DFT results

According to r2SCAN meta-GGA, Pd5Te2 (C2/c) has a formation energy of -0.21 eV/atom.

According to HSE06 hybrid DFT, Ag3SnTe3 (R-3) has a density of 7.05 g/cm³ and an energy above competing phases of 49 meV/atom.

According to r2SCAN meta-GGA, Ba3Ir2O9 (R-3m) has a theoretical band gap of 0.79 eV.

When LiTaO3 (R3c) is measured, the bulk modulus is 124.6 GPa (single crystal, 298 K, constant E, Reuss value from measured single-crystal elastic constants). According to r2SCAN meta-GGA, ferroelectric lithium tantalate (R3c) has a bulk modulus of 134 GPa.

At the r2SCAN meta-GGA level, HoRh3Si7 (R-3c) shows a width of the hyperbolic range of photon energy of 0.00 eV, a chroma C* of 2, a lightness L* of 75, a redness a* of 1, a yellowness b* of -2 and a least plasma energy over polarisations of 1.13 eV.

At the r2SCAN meta-GGA level, the (20-1) face of Ni7PdSi8 (P-1) (no spin) shows a work function of 4.71 eV.

At the Boltzmann equation in r2SCAN+rVV10 level, ordered ZnSe0.25S0.75 (Pmm2) (temperature: 300) shows a mean lattice thermal conductivity at 300 K by the Boltzmann equation in r2SCAN of 20.89 W/(m K), a lattice thermal conductivity in its worst direction at 300 K by the Boltzmann equation in r2SCAN of 20.25 W/(m K), a ratio of the best direction's lattice thermal conductivity to the worst's at 300 K by the Boltzmann equation in r2SCAN of 1.07, a mean width of the phonons, as a share of their frequency, at 300 K by the Boltzmann equation in r2SCAN of 1.40 % and a share of the lattice thermal conductivity that is tunnelling between modes at 300 K by the Boltzmann equation in r2SCAN of 1.00 %.

At the Meep, on r2SCAN level, Au3Pb (Pm-3m) shows a wire grid's extinction ratio at 193 nm of 11.9 dB and a wire grid's transmittance at 193 nm of 25 %.

At the r2SCAN meta-GGA level, AlSe (P63/mmc) shows a theoretical least direct gap of 2.78 eV.

According to r2SCAN meta-GGA, Ho4Ir7Ge6 (Im-3m) has a formation energy of -0.97 eV/atom.

According to r2SCAN+rVV10, the (0001) face of HgIn2Te2 (R-3m) has a surface energy of 0.12 J/m2.

In the lab, HgGa2S4 (I-4) shows a smallest direct gap of 2.84 eV. At the r2SCAN meta-GGA level, defect chalcopyrite mercury thiogallate (I-4) shows a theoretical least direct gap of 2.05 eV.

According to r2SCAN meta-GGA, Hf6NiSn2 (P-62m) has a density of 12.23 g/cm³, an energy above competing phases of -44 meV/atom, a cohesive energy of 5.90 eV/atom and a states at Fermi level of 0.63 per eV per atom.

According to r2SCAN meta-GGA, ordered Mg0.25Zn0.75Te (P-43m) has a shear modulus of 21 GPa and a Young's modulus of 54 GPa.

According to r2SCAN meta-GGA, Ba3MoO6 (Fm-3m) has an electronic permittivity by r2SCAN of 4.43.

At the r2SCAN, intrinsic part, bands filled at 300 K level, Pd2SbTe (P-6m2) shows a spin Hall conductivity in r2SCAN with the spin along its own flow of 379 ħ/e S/cm and a spin Hall conductivity in r2SCAN of 158 ħ/e S/cm.

When CaGa2O4 (P21/c) is measured, the volume is 13.29 Å³/atom (diffraction). According to HSE06 hybrid DFT, monoclinic calcium gallate has a volume of 13.4 Å³/atom.

When V2O5 (Pmmn) is measured, the volume is 12.80 Å³/atom (292 K, diffraction). According to HSE06+D3, V2O5 (Pnma) has a volume of 12.5 Å³/atom.

At the r2SCAN meta-GGA level, Ra2IrO5 (Pnma) shows a bulk modulus of 83 GPa.

According to DFT (PBEsol), MgNi3Si2 (P6_3/mmc) has a phonon-limited resistivity at 300 K along the best direction of 7.64 μΩ cm, a ratio of the highest to the lowest resistivity by direction of 2.71, a phonon-limited resistivity at 77 K by Ziman's formula of 1.28 μΩ cm, a rise of the phonon-limited resistivity with temperature at 300 K of 0.380 % per K, a Drude lifetime of the electrons at 300 K of 16.1 fs and a plasma energy in PBEsol of 5.60 eV.

At the r2SCAN meta-GGA level, the (210) face of MoRh2 (Pnma) shows a work function of 4.71 eV.

According to r2SCAN meta-GGA, Pd6Ag3Sb (P21/m) has a density of 11.07 g/cm³, an energy above competing phases of 18 meV/atom, a cohesive energy of 3.78 eV/atom and a states at Fermi level of 0.32 per eV per atom.

According to HSE06 hybrid DFT, Ti6Ga4N (C2221) has a theoretical band gap of 0.00 eV.

According to r2SCANh, LaTaON2 (Fmmm) has a net magnetic moment of 0.00 μB/atom.